First-principles data

| Crystal | Symmetry | Case | Theory | Remark | Result | measured |
|---|---|---|---|---|---|---|
| rock-salt cadmium oxide | - | - | MS2 | - | calculated band gap 0.0 eV | band gap 0.84 eV (100 K, thermoreflectance) |
| MgMnTeO6 | P312 | - | GGA-PBEsol | not the ground state | polycrystalline Poisson's ratio ν (Hill average) 0.269; vL (polycrystal) 6.596 km/s; vt (polycrystal) 3.708 km/s; Debye temperature derived from elastic moduli 556.1 K | - |
| C9H5N | P-1 | - | PBEsol+D3(BJ) | doubtful: it includes the strain energy of another functional's geometry | E_f 0.3 eV per atom | - |
| tetragonal SrPtCuGa2 | P4/nmm, #129 | - | GGA-PBEsol | without LO-TO splitting | highest-frequency Γ mode without LO–TO splitting 206 1/cm | - |
| MgLi2TiS4 | I-42m | - | HSE | - | mean atomic volume 21 Å³ per atom | - |
| orthorhombic Si2CN4 | Aea2, #41 | ε_[010] = +1%, uniaxial | HSE | - | me* 0.92 m0 | - |
| orthorhombic CoCu4Al7 | Cmm2, #35 | - | r²SCAN | - | longest center-to-vertex distance in the Cu coordination polyhedron 2.619 Å | - |
| 2H-molybdenum ditelluride | - | - | HISS | - | calculated lowest direct bandgap 1.420 eV | smallest direct gap 1.06 eV (spectroscopic ellipsometry) |
| tetragonal WRhNi2 | P4/mmm, #123 | with the lattice vectors of TaRhNi2 | HSE | - | vt (polycrystal) 2.294 km/s; Debye temperature derived from elastic moduli 328.9 K | - |
| MnNi6Zn | P-6m2 | -3.6% uniaxial strain along [1-100], other dimensions held | OFR2 | - | density of states within about 0.2 eV of the Fermi energy 0.854 states/eV per atom; spin polarization ratio near the Fermi energy -42.01 %; maximum local spin moment 3.283 μ_B | - |
| rhombohedral MgRhF6 | R-3, #148 | - | GGA-PBEsol | - | calculated band gap 0.0 eV | - |
| orthorhombic Co5GaC2 | Immm, #71 | +1% biaxial strain parallel to (001), zero out-of-plane strain | r²SCAN | doubtful: the cell isn't fully relaxed | magnetic moment per atom 0.0 Bohr magnetons per atom | - |